Calculated properties

According to DFT (PBE), AgAlTe2 (silver aluminium telluride) (P-3m1, trigonal) (-1.5% biaxial strain in the (0001) plane) (remark: without LO-TO splitting) has a highest phonon wavenumber at q = 0 (without LO–TO splitting) of 268 cm⁻¹.

According to DFT (PBEsol), In2BP2As (P3m1, trigonal) has a bulk modulus of 72 GPa.

At the PW91 level, Ta2WSi6 (C222, orthorhombic) shows a theoretical band gap E_g of 0.00 eV.

At the DFT (PBEsol) level, YAuAs2 (P4/nmm, tetragonal) shows a mean density of states in a window of roughly ±0.2 eV centred on E_F of 0.324 states/eV per atom.

According to DFT (PBE), CaCuSi (P-62m) has an atomic volume of 18.7 Å³/atom.

According to PET-MAD-S 1.6 (machine-learned potential), NbTiGa6 (C2/m, monoclinic) has an atomic volume of 15.5 Å³/atom.

At the DFT (PBEsol) level, a free-standing 2D crystal of GaSe (gallium(II) selenide) shows a lowest optical phonon frequency at Γ (imaginary shown as negative) of 54.38 cm⁻¹.

According to r2SCAN meta-GGA, SrSn2As2 (R-3m, rhombohedral) (on the lattice of NaSn2As2) (remark: doubtful) has a mean density of states in a window of roughly ±0.2 eV centred on E_F of 0.058 states/eV per atom.

According to r2SCAN meta-GGA, IrMoO5 (Pmma, orthorhombic) (+3.6% shear strain between [001] and [010]) has a longest O bond length in the first coordination shell of 2.338 Å.

According to MACE-MPA-0 (machine-learned potential), TiWRu2 (P4/mmm, tetragonal) (-1.5% biaxial strain in the (001) plane) has an atomic volume of 14.3 Å³/atom.

At the r2SCAN meta-GGA level, BiCu3S3 (R-3) (+1.6% biaxial strain in the (0001) plane, other dimensions held) shows a theoretical minimum direct energy gap of 0.846 eV. Experimentally, BiCu3S3 (P212121) has a smallest direct gap of 1.18 eV (film, 80 K, optical absorption onset).

At the GFN1-xTB (tight binding) level, Al3PAs2 (P3m1, trigonal) shows a lowest optical phonon frequency at Γ (imaginary shown as negative) of 45.48 cm⁻¹.

At the SevenNet-0 (machine-learned potential) level, MgZnAl4O8 (F-43m) shows an E_f of -2.84 eV per atom.

At the rev-vdW-DF2 level, Cd2Si2P3I3 (Cm, monoclinic) (at 4 GPa) shows a longest Si bond length in the first coordination shell of 2.525 Å and a ΔV/V of -10.90 %.

According to PBE+D3(BJ), TiTaSe4 (P-6m2) has an E_f of -0.90 eV per atom.

At the DFT (PBE) level, a sheet of TaS2 shows a lowest optical phonon frequency at Γ (imaginary shown as negative) of 211.2 cm⁻¹.

At the PBE+D3(BJ) level, HfSSe (P63mc) (on the lattice of MoSSe) shows an average nearest-neighbor distance of 2.515 Å and a mean bond length between the Hf site and its 6 nearest neighbours of 2.547 Å.

According to DFT (PBE), GaNO4 (P3_221, trigonal) (remark: doubtful) has a hole effective mass m_h* harmonically averaged over directions of 3.211 m_0.

At the WC level, La2RuAlO6 (P4/mmm) (at 12 GPa) shows a theoretical band gap E_g of 0.00 eV.

At the MACE-MPA-0 (machine-learned potential) level, HfZr2Si3C6 (P31m, trigonal) shows an E_f of 0.01 eV per atom.

At the DFT (PBEsol) level, In5Al2N5Sb2 (R3m) shows a mean density of states in a window of roughly ±0.4 eV centred on E_F of 0.231 states/eV per atom.

At the DFT (PBEsol) level, In4GaAlN6 (Cm, monoclinic) shows a minimum distance from N to its nearest neighbors of 1.917 Å and a longest N bond length in the first coordination shell of 2.172 Å.

According to DFT (PBE), Y3Co13B2 (P6/mmm, hexagonal) has a maximum site-projected spin moment of 1.550 Bohr magnetons.

According to r2SCAN meta-GGA, CaTiN2 (P-6m2) (remark: doubtful) has a mean density of states in a window of roughly ±0.2 eV centred on E_F of 0.026 states/eV per atom.